DFT results

With optB88-vdW, we obtain for ScRuCo2C in P4/mmm (+1% biaxial strain in the (001) plane) a volume of 12.1 A^3/atom. Calculations on Cu5Si in P-62m (under uniaxial strain of -1% in the [11-20] direction) with HISS yield a near-Fermi-level density of states (DOS, window half-width ≈ 0.2 eV) of 0.230 states/eV per atom, an elastic strain energy of 0.391 meV/atom and a tension-positive uniaxial stress of -0.198 GPa. Calculations on V3Ta2Ge in R-3m with MACE-MPA-0 (machine-learned potential) (remark: without LO-TO splitting) yield a maximum zone-center phonon frequency (no LO-TO splitting) of 290 1/cm. With GGA-PBEsol, we obtain for BaPb2SnTe4 in P4/mmm a hole effective mass (harmonic mean over directions) of 0.171 m_e, a shear modulus (VRH average) of 20.25 GPa, an E_VRH of 51.98 GPa, an elastic constant C11 of 72.24 GPa and an elastic constant C12 of 45.19 GPa. With PBEsol+DMFT, we obtain for PtNiCo4Fe6 in C2/m a highest long-lived on-site d-electron moment in the paramagnetic (PM) phase of 2.321 Bohr magnetons and an instantaneous d-shell moment (maximum over sites) of 2.626 Bohr magnetons. Calculations on Ga3In3SSe5 in Cm with LDA yield a me* of 0.10 m_e. With GGA-PBEsol, we obtain for Ni3AuIn8 in Pm-3m a volume of 20.2 A^3/atom. With rVV10, we obtain for Zn2SeCl2 in P-3m1 a volume of 21.1 A^3/atom. With GGA-PBEsol, we obtain for ordered Sn0.375Ge0.25Si0.375 in P3m1 (at 2 GPa) (remark: without LO-TO splitting) a maximum zone-center phonon frequency (no LO-TO splitting) of 376 1/cm. With r²SCAN, we obtain for AlInBa2O5 in Imma a volume of 15.3 A^3/atom. In experiments on AlInBa2O5 (P63/mmc), the volume is 15.78 Å³/atom (diffraction). Calculations on Al2Ru in I4/mmm (under uniaxial strain of +1.5% in the [001] direction) with r²SCAN yield a lowest q = 0 optical phonon frequency ν_opt (minus sign if imaginary) of 250.8 1/cm. With GGA-PBEsol, we obtain for ordered AlAs0.8Sb0.2 in R3m a volume of 24.0 A^3/atom. With r²SCAN, we obtain for Al2InScO6 in P-3m1 (at 4 GPa) a volume of 10.4 A^3/atom. With r2SCAN+D3(BJ), we obtain for Zn2BeMgS4 in P3m1 an E_form of -1.21 eV/atom. Calculations on alpha-Ga2O3 in R-3c (+1% isotropic strain within the (10-10) plane) with r²SCAN yield a lowest q = 0 optical phonon frequency ν_opt (minus sign if imaginary) of 152.3 1/cm, an average κL at 300 K of 13.35 W m-1 K-1, a lattice thermal conductivity κ⊥ (normal to c) at 300 K of 12.44 W m-1 K-1, a lattice contribution to the c-axis thermal conductivity at 300 K of 15.18 W m-1 K-1 and an average lattice thermal conductivity of the isotopically pure crystal at 300 K of 13.45 W m-1 K-1. As measured, unstrained Ga2O3 (β, C2/m) has a thermal conductivity of 21 W/(m K) and a thermal conductivity of 0.2 W/(cm K). Calculations on TiZrHfTeS5 in P1 with rVV10 (remark: without LO-TO splitting) yield a maximum zone-center phonon frequency (no LO-TO splitting) of 310 1/cm. With MACE-MPA-0 (machine-learned potential), we obtain for ordered MgSe0.2Te0.8 in I-4m2 a volume of 32.7 A^3/atom. With GGA-PBEsol, we obtain for VRh2Cu in Ama2 a lowest q = 0 optical phonon frequency ν_opt (minus sign if imaginary) of 89.63 1/cm, an electron-phonon coupling constant λ of 0.224 and a mean free path of electrons at 300 K of 6.200 nm. With r²SCAN, we obtain for PdNa2C2 in P-3m1 (under uniaxial strain of -2.4% in the [0001] direction) an elastic strain energy of 12.42 meV/atom and a tension-positive uniaxial stress of -9.699 GPa. Calculations on Cu2Sb in Fm-3m with HSE yield an E_form of 0.07 eV/atom. In experiments on Cu2Sb (P4/nmm), the formation enthalpy is -2.75 kcal/mol. Calculations on ordered Sc2Te0.5Se2.5 in C2 with PET-OMAD-S (machine-learned potential) yield an E_form of -1.58 eV/atom. With GGA-PBEsol, we obtain for TiTaNi in Fmmm (remark: without LO-TO splitting) a maximum zone-center phonon frequency (no LO-TO splitting) of 329 1/cm. With PBEsol+SOC, we obtain for CoMn3Ni4 in P4/mmm (+2.4% uniaxial strain along [110]) (remark: not the ground state) a near-Fermi-level density of states (DOS, window half-width ≈ 0.2 eV) of 1.359 states/eV per atom, a highest spin moment of any atom of 1.737 Bohr magnetons and a maximum on-site orbital magnetic moment (absolute value) of 0.080 Bohr magnetons. With r²SCAN, we obtain for TaV2 in I4/mmm a theoretical Eg of 0.00 eV. When TaV2 (C-15, Fd-3m) is measured, the band gap is 0 eV (a metal, no gap).